According to GGA-PBEsol, a (10-11)-oriented surface of Ti2V2W3 (space group R-3m, No. 166) (11.2 Å film) has a theoretical band-gap energy of 0.00 eV.
At the LDA level, Ga6P5Sb (space group Cm, No. 8) shows a theoretical band-gap energy of 0.54 eV.
At the HSE level, a (10-10)-oriented surface of Co2Ag (space group P-3m1, No. 164) (9.1 Å film) shows a theoretical band-gap energy of 0.00 eV.
At the HSE level, the (11-20) surface of K4BeP2 (space group R-3m) (11.0 Å film) shows a theoretical band-gap energy of 1.15 eV.
According to DD-RSH-CAM, Ba3SrTaNbO9 (space group P3m1) has a theoretical band-gap energy of 5.75 eV.
At the HSE level, MoNi7 (space group Amm2, No. 38) shows a theoretical band-gap energy of 0.00 eV.
At the HISS level, a (110)-oriented surface of Mg3RhCu2 (space group P4/mmm, No. 123) (11.1 Å film) shows a theoretical band-gap energy of 0.00 eV.
At the GGA-PBEsol level, a film, in (10-10) orientation, of LaScPd2Ga2 (about 12 Å thick, with In for the outermost Ga) shows a theoretical band-gap energy of 0.00 eV.
According to HSE, SnPbGe6Se6Te2 (space group Pm, No. 6) has a theoretical band-gap energy of 0.38 eV.
At the LDA level, a (010)-oriented surface of dimanganese boride (Mn2B) (space group Fddd, No. 70) (5.3 Å film) (remark: doubtful) shows a theoretical band-gap energy of 0.00 eV. Experimentally, bulk Mn2B (phase not stated) has a band gap of 0 eV (a metal, no gap).
At the OFR2 level, Ir10CoAu (space group C2/m, No. 12) shows a theoretical band-gap energy of 0.00 eV.
According to GGA-PBEsol, a (110)-oriented surface of Rh3Ni (space group Pmmm, No. 47) (4.3 Å film) has a theoretical band-gap energy of 0.00 eV.
At the HSE level, a (101)-oriented surface of scheelite calcium wolframate (4.7 Å film) shows a theoretical band-gap energy of 6.61 eV.
According to HSE, a (110)-oriented surface of ScPt2In (space group P4/mmm, No. 123) (21.9 Å film) has a theoretical band-gap energy of 0.00 eV.
According to GW (G0W0 from r2SCAN), SnGe6Se3S2Te2 (space group Imm2, No. 44) (remark: doubtful: the gap is so narrow that the bands may be crossed or inverted) has a theoretical band-gap energy of 0.12 eV.
According to HISS, a (110)-oriented surface of SrCa2Au3 (space group P4/mmm, No. 123) (10.3 Å film) has a theoretical band-gap energy of 0.00 eV.
According to GLLB-SC, GaBN2 (space group P3m1, No. 156) has a theoretical band-gap energy of 5.11 eV.
According to HSE, the (11-20) surface of RuCo2Ni2Al5 (space group Cm) (6.1 Å film) has a theoretical band-gap energy of 0.00 eV.
According to GGA-PBEsol, rock-salt HfN (space group Fm-3m) has a theoretical band-gap energy of 0.00 eV. When it is measured, the band gap is 0 eV (a metal, no gap).
According to B3LYP, YLuS2Te (space group C2, No. 5) has a theoretical band-gap energy of 2.95 eV.
According to r²SCAN, a (110)-oriented surface of V4Mo4Cr (space group I4/mmm, No. 139) (6.4 Å film) has a theoretical band-gap energy of 0.00 eV.
At the LDA level, Y4CuZn2Ga (space group R-3m, No. 166) shows a theoretical band-gap energy of 0.00 eV.
According to HSE, SiSn (space group Pmna, No. 53) has a theoretical band-gap energy of 0.00 eV.
At the HISS level, a (101)-oriented surface of La2Zr2O5Te2 (space group I4/mmm, No. 139) (8.1 Å film) shows a theoretical band-gap energy of 1.90 eV.
At the r²SCAN level, a (11-20)-oriented surface of RbAlPH (space group P6_3mc, No. 186) (9.9 Å film) shows a theoretical band-gap energy of 1.88 eV.
At the OFR2 level, Pd3Cu3Au2 (space group Cmmm, No. 65) shows a theoretical band-gap energy of 0.00 eV.
At the MS2 level, VGe2 (space group Fmmm) shows a theoretical band-gap energy of 0.00 eV.
At the HSE12 level, the (010) surface of InTiF5 (space group Imm2) (8.9 Å film) shows a theoretical band-gap energy of 2.97 eV.
According to GGA-PBEsol, HfNi6Sb (space group P4/mmm, No. 123) has a theoretical band-gap energy of 0.00 eV.
According to r2SCAN+rVV10, a (010)-oriented surface of VCoGe (space group Pnma, No. 62) (7.3 Å film) has a theoretical band-gap energy of 0.00 eV.
According to GGA-PBEsol, Yb3Co (space group Pnma, No. 62) has a theoretical band-gap energy of 0.00 eV.
At the HSEsol level, a (100)-oriented surface of VPtB (space group Cmcm, No. 63) (9.3 Å film) shows a theoretical band-gap energy of 0.00 eV.